Ni3Ga2Sb2 (space group C2/m), under uniaxial strain of +1.5% in the [100] direction by PET-OMat-S (machine-learned potential) -> energy relative to the unstrained cell 1.389 meV/atom, uniaxial stress, positive in tension 1.886 GPa
RuCo3GeSi3 (space group R3) by PET-OMat-S (machine-learned potential) -> bulk modulus 196 GPa
ordered In0.5GaAl0.5O3 (space group Cm) by PBE -> hole mass (harmonic mean over directions) 3.222 m_e
Hf5C5O2 (space group C2/m) by r2SCAN -> density of states within about 0.4 eV of the Fermi level 0.131 states/eV per atom
Al2SeS (space group P-6m2), -2.25% biaxial strain in the (0001) plane, other dimensions held by PBE+D3(BJ) -> mean distance to the nearest neighbour 2.358 Å, shortest distance from Al to its first shell of neighbours 2.312 Å, longest distance from Al to its first shell of neighbours 2.568 Å
BN (space group P-6m2), -1.6% biaxial strain in the (0001) plane by LDA -> lowest optical phonon at the zone centre (negative if imaginary) 43.02 cm⁻¹
NiHg (space group Pm-3m) by LAK -> volume 16.5 Å³ per atom [lab value: NiHg (P4/mmm): volume = 13.98 Å³/atom (diffraction)]
LuYAl2O6 (space group P-3m1) by MACE-MPA-0+D3(BJ) (machine-learned potential) (remark: without LO-TO splitting) -> top optical phonon 839 cm⁻¹